First-principles data

GLLB-SC predicts that ZnMg3O4 (P4/mmm, #123) (-2.4% uniaxial strain along [001]) has a calculated lowest direct band-gap energy E_dir of 5.530 eV. GGA-PBE gives PbS2O5 (P21/c, #14) (+3% biaxial strain in the (001) plane) a calculated lowest direct band-gap energy E_dir of 3.693 eV. PBE0@PBE gives Ag3LiH4F8 (R-3m, #166) (at 3 GPa) a calculated lowest direct band-gap energy E_dir of 4.645 eV. HSE gives Ti2LuKO6 (Amm2, #38) a calculated lowest direct band-gap energy E_dir of 4.446 eV. HSE06@PBE gives Cd2Mg2Se3Te (Cm, #8) (+2.4% biaxial strain in the (001) plane, other dimensions held) a calculated lowest direct band-gap energy E_dir of 1.638 eV. Experimentally, MoSe2 (P63/mmc) has a smallest direct gap of 1.54 eV (spectroscopic ellipsometry). LDA (VWN) gives 3R-MoSe2 (R3m) a calculated lowest direct band-gap energy E_dir of 1.497 eV. When unstrained AlP (F-43m) is measured, the smallest direct gap is 3.55 eV (300 K). r²SCAN gives wurtzite AlP (+2% uniaxial strain along [1-100]) a calculated lowest direct band-gap energy E_dir of 2.686 eV. revPBE predicts that Ge4SnSiN8 (R3m, #160) (+0.5% biaxial strain in the (0001) plane) has a calculated lowest direct band-gap energy E_dir of 1.239 eV. When unstrained TiZrO4 (alloy, Pbcn) is measured, the band gap is 3.65 eV (diffuse reflectance at room temperature). HSEsol gives TiZrO4 (I-4m2, #119) (-3% uniaxial strain along [001]) a calculated lowest direct band-gap energy E_dir of 3.841 eV. Measurements on InP (P63mc) find a band gap of 1.42 eV (nanostructure, 300 K, photoluminescence). GGA-PBE gives wurtzite InP a calculated lowest direct band-gap energy E_dir of 0.717 eV. PBEsol+D3(BJ) predicts that InCuC2O6 (R-3, #148) (+1.5% biaxial strain in the (0001) plane) has a calculated lowest direct band-gap energy E_dir of 0.242 eV. GW (G0W0@PBEsol) gives 2H delafossite AlAgO2 (+0.5% biaxial strain in the (0001) plane) a calculated lowest direct band-gap energy E_dir of 3.733 eV.